First-principles data

With DFT-PBE, we obtain for a (11-20)-oriented trigonal Li3LaCSe surface [P3m1] (10.1 Å thick film) an electron affinity (EA) of 1.93 eV.
Calculations on monoclinic As2Se3 [C2/m] with PET-OMAD-S+D3(BJ) (machine-learned potential) yield a mean atomic volume of 21.3 A^3/atom. When it is measured, the volume is 23.13 Å³/atom (diffraction).
With vdW-DF-cx, we obtain for a free-standing 2D crystal of orthorhombic BaZrTe6 [Amm2] (thickness 1 layer) (remark: doubtful: it includes the strain energy of another functional's geometry) a ΔEf of -0.65 eV atom⁻¹.
With r²SCAN+D3(BJ), we obtain for the (110) surface of CsCl-type CsBr [Pm-3m] (9.0 Å film) an electron affinity (EA) of 0.76 eV.
With HSE06@PBE, we obtain for a (010)-oriented monoclinic Li2ZnGeO4 surface [C2/m] (5.8 Å thick film) a calculated VBM–CBM gap of 4.46 eV.
With MACE-MPA-0 (machine-learned potential), we obtain for monoclinic VW2Ge6 [C2/m] a Debye temperature from elastic constants of 453.8 K.
With DFT-PBEsol, we obtain for a (110)-oriented tetragonal ScNbGa2 surface [P4/mmm] (8.2 Å thick film) an average nearest-neighbor distance of 2.807 Å, a film thickness (nucleus to nucleus) of 6.508 Å and a minimum nearest-neighbour distance of 2.734 Å.
With DFT-PBEsol, we obtain for a (010) thin film of TaNb (roughly 14 Å in thickness, a {110} face of the cubic parent, outermost niobium substituted with vanadium) an average nearest-neighbor distance of 2.713 Å, a thickness d from the bottommost to the topmost atom of 11.37 Å and a distance from a substituent to the closest unsubstituted atom of the slab of 2.578 Å.
With DFT (LDA), we obtain for YInTeSe [R3m] a calculated highest occupied to lowest unoccupied eigenvalue gap of 0.076 eV.
Calculations on a Bi atom occupying a Si lattice site (site 5 of 5) in monoclinic Si5C3Ge2 [Cm] (1 in every 15 substituted) with rev-vdW-DF2 (remark: doubtful: it includes the strain energy of another functional's geometry) yield a substitution energy of 1.58 eV.
Calculations on a neutral In monovacancy (next to 4 As) in trigonal In3NAs2 [P3m1] (24-atom supercell, referenced to the pure elements) with MACE-MPA-0 (machine-learned potential) yield a formation enthalpy of 2.07 eV.
Calculations on a (001)-oriented diamond-cubic Ge surface [Fd-3m] (film thickness: 8.5 Å, termination: H) with PBE0@PBE yield an electron affinity (EA) of 2.74 eV.
With DFT-PBE, we obtain for a sheet of Hf2TiS6 [C2/m] (2 layers) an ionization energy of 6.33 eV.
Calculations on Al3InP2O10 [P1] with DFT-r2SCAN yield a ρ of 4.224 g/cc, an average nearest-neighbor distance of 1.667 Å, an a-axis lattice constant of 4.819 Å, a lattice constant b of 6.100 Å, a c of 6.402 Å and an average distance from In to its 5 nearest neighbors of 2.486 Å.
With DFT-PBEsol, we obtain for an In atom occupying a Zn lattice site (site 2 of 4) in monoclinic MgZn2O3 [Cm] (1 in every 12 substituted) a calculated widest gap in the density of states around EF of 1.024 eV and a calculated highest occupied to lowest unoccupied eigenvalue gap of 0.000 eV. Experimentally, MgZn2O3 (alloy, P63mc) has a band gap of 3.99 eV (film, optical transmission).
With DFT-r2SCAN, we obtain for a (010)-oriented monoclinic Sn3Ge3SeS2Te3 surface [Cm] (18.6 Å thick film) a surface energy per unit area of 0.28 J/m².
Calculations on the (100) surface of HfZrO4 [I-4m2] (8.0 Å film) with DFT-PBE yield an electron affinity (EA) of 2.73 eV.
With AM05, we obtain for a neutral Ga-on-Al antisite in rhombohedral Ga4AlAs5 [R3m] (supercell of 40 atoms) a calculated widest gap in the density of states around EF of 0.604 eV and a calculated highest occupied to lowest unoccupied eigenvalue gap of 0.604 eV. When Al0.2Ga0.8As (alloy, F-43m) is measured, the band gap is 1.76 eV (film, low temperature, -400 mV bias, photocurrent onset).
With DFT-PBEsol, we obtain for a neutral Ni monovacancy in tetragonal TiNiSi2 [P4/mmm] (32-atom supercell, referenced to the pure elements) a formation enthalpy of 1.13 eV.
Calculations on a (10-10)-oriented hexagonal CdSe surface (11.4 Å thick film) with WC (remark: doubtful: it includes the strain energy of another functional's geometry) yield a surface energy per unit area of 0.29 J/m².
Calculations on a (110)-oriented orthorhombic Na2ZnGeO4 surface [C2221] (10.9 Å thick film) with DFT-PBEsol yield an average nearest-neighbor distance of 1.898 Å, a film thickness (nucleus to nucleus) of 9.083 Å and a minimum nearest-neighbour distance of 1.723 Å.
Calculations on Sn5Si3 [P-43m] with DFT-PBEsol yield an arithmetic mean of the Voigt and Reuss shear moduli of 32.46 GPa, a Young's modulus E in the Hill approximation of 81.48 GPa, a maximum zone-centre vibrational frequency of the computational cell of 332.2 cm⁻¹ and a mixing energy relative to Si and Sn in the Fd-3m structure of 131.3 meV atom⁻¹.
With DFT (LDA), we obtain for trigonal NaLi2H3 [P-3m1] a calculated direct band gap of 3.501 eV.
Calculations on a (110)-oriented orthorhombic NaSi2N3 surface [Cmc21] (4.8 Å thick film) with revTPSS (remark: doubtful: it includes the strain energy of another functional's geometry) yield a surface energy per unit area of 1.34 J/m².